Crystal  Symmetry  lab value  Theory  Result
Cd5S4Se  Cm, No. 8  -  PBE0@PBE  theoretical electronic band gap 2.4 eV
AlCu  P-6m2, No. 187  AlCu (C2/m): volume 14.03 Å³/atom (diffraction)  EAM (force field)  volume 13 A^3/atom